Computed values

cubic HgF2 [Fm-3m]
functional: GGA-PBEsol
cell volume per atom: 14.2 Å3/atom
experiment: volume = 14.17 Å³/atom (diffraction)

B2 CoGa, [001]–[110] shear strain: +4.5%
functional: r²SCAN
lowest ω_opt(Γ) (< 0 if imaginary): 217.6 cm-1

orthorhombic Li2Ga [Cmcm]
functional: GGA-PBEsol
formation energy per atom: -0.31 eV per atom
experiment: formation enthalpy = -73.8 kJ/mol (by direct reaction calorimetry)

rhombohedral BiAlO3 [R3c]
functional: r2SCANh
calculated band-gap energy: 4.14 eV

rhombohedral LaInSe2 [R3m]
functional: GGA-PBEsol
cell volume per atom: 30.5 Å3/atom

orthorhombic TaW5 [Cmmm]
functional: r²SCAN
elastic Debye temperature θD: 358.1 K

Sc2HfNbGe2 [P-4m2], on the lattice of Sc2TiNbGe2
functional: GGA-PBEsol
calculated band-gap energy: 0.00 eV

tetragonal WRh2Al [I4/mmm]
functional: PBEsol+DMFT
highest long-lived on-site d-electron moment in the paramagnetic (PM) phase: 0.061 Bohr magnetons
maximum instantaneous local moment of a d shell: 1.224 Bohr magnetons
quasiparticle mass renormalisation: 1.050

orthorhombic IrAl5 [Pmmm]
functional: r2SCAN+SOC
cell volume per atom: 14.9 Å3/atom

monoclinic CaClI [C2/m], uniaxially strained by +3% along [001]
functional: rVV10
lowest ω_opt(Γ) (< 0 if imaginary): 40.53 cm-1

monoclinic PbSnSSe [Cm]
functional: GGA-PBEsol
remark: doubtful
me*: 0.19 m₀

tetragonal LaAgSi [I41md]
functional: MACE-MPA-0 (machine-learned potential)
cell volume per atom: 24.1 Å3/atom

tetragonal ScTaO4 [I-4m2]
functional: SevenNet-l3i5 (machine-learned potential)
formation energy per atom: -3.18 eV per atom

3R-WS2, uniaxially strained by +2.4% along [11-20]
functional: rev-vdW-DF2
average strain perpendicular to the loading direction: -0.552 %

Na2InBiIBr5 [P1]
functional: GGA-PBEsol
calculated band-gap energy: 1.86 eV

Cd3Zn4S7 [R3m]
functional: SevenNet-l3i5 (machine-learned potential)
cell volume per atom: 22.7 Å3/atom